Simulation summary

| Formula | Symmetry | System | Method | Remark | Result | observed |
|---|---|---|---|---|---|---|
| L21 ScPd2Al | - | - | PET-OMAD-S (machine-learned potential) | - | shear modulus (Hill average) 34.76 GPa; Young's modulus (Hill average) 95.92 GPa; elastic constant C11 162.4 GPa; elastic constant C12 118.2 GPa; elastic constant C44 47.09 GPa; Poisson's ratio (Hill average) 0.380 | - |
| cubic Laves phase yttrium dialuminide | - | - | GGA-PBE | without LO-TO splitting | highest zone-center phonon 383 cm⁻¹ | - |
| tetragonal yttrium nickel borocarbide | I4/mmm | - | GGA-PBEsol | - | lattice constant a 3.503 Å; lattice constant c 10.32 Å; density 6.292 g/cm³; mean distance to the nearest neighbour 1.846 Å | a = 3.528, c = 10.546 Å (polycrystal, X-ray diffraction) |
| hcp cadmium | P6_3/mmc | - | PW91 | doubtful: the k-mesh, or the interpolation on it, may be too coarse | resistivity times mean free path, ρλ (in the basal plane) 11.27 10⁻¹⁶ Ω m²; resistivity times mean free path, ρλ (along c) 9.185 10⁻¹⁶ Ω m² | - |
| hcp Re | P63/mmc | +1.5% biaxial strain in the (10-10) plane | r2SCAN meta-GGA | - | volume 15.0 Å³ per atom | unstrained Re (P63/mmc): volume = 14.71 Å³/atom (diffraction) |
| Sr3Ga3SiGe2H3 | R3 | - | GGA-PBEsol | - | shear modulus (Hill average) 43.40 GPa; Young's modulus (Hill average) 102.5 GPa; highest zone-centre vibration of the computed cell 1134 cm⁻¹; energy of mixing from SrGaGeH and SrGaSiH in the P3m1 structure 0.058 meV/atom; Poisson's ratio (Hill average) 0.180; longitudinal speed of sound in a polycrystal 4.781 km/s | - |
| spinel magnesium orthogermanate | - | biaxially strained by +2.25% in the (001) plane | DFT-LDA | - | electron effective mass 0.32 electron masses | - |
| MgAl2O4 spinel | Fd-3m | -1.5% biaxial strain in the (001) plane | PET-OMAD-S+D3(BJ) (machine-learned potential) | - | mean lattice thermal conductivity at 300 K 35.55 W/(m K); lattice thermal conductivity across the c axis at 300 K 35.93 W/(m K); lattice thermal conductivity along the c axis at 300 K 34.81 W/(m K); mean lattice thermal conductivity at 300 K with a single isotope of each element 36.02 W/(m K) | unstrained MgAl2O4 (spinel, Fd-3m): thermal conductivity = 14.6 W/(m K) (298 K), thermal conductivity = 15.1 W/(m K) (ceramic) |
| rock-salt hafnium nitride | - | - | RPBE | - | density of states within about 0.2 eV of the Fermi level 0.317 states/eV per atom; mean Fermi velocity 10.51 10⁵ m/s; Drude plasma energy (mean over directions) 9.020 eV; resistivity times mean free path, ρλ (mean over directions) 6.694 10⁻¹⁶ Ω m² | HfN (Fm-3m): plasma energy = 7.3 eV (film, 295 K, Drude-Lorentz fit to published optical spectra) |
| rhombohedral zinc silicon nitride | R3m | - | GW (G₀W₀@PBE) | - | calculated smallest direct gap 1.952 eV | - |
| cubic rubidium | Im-3m | biaxially strained by -1.6% in the (001) plane | PBE+SOC | - | volume 73.3 Å³ per atom | unstrained Rb (Im-3m): volume = 87.10 Å³/atom (5 K, diffraction) |
| tetragonal Pt2CuAg | P4/mmm | - | GGA-PBEsol | - | formation energy 0.02 eV per atom | - |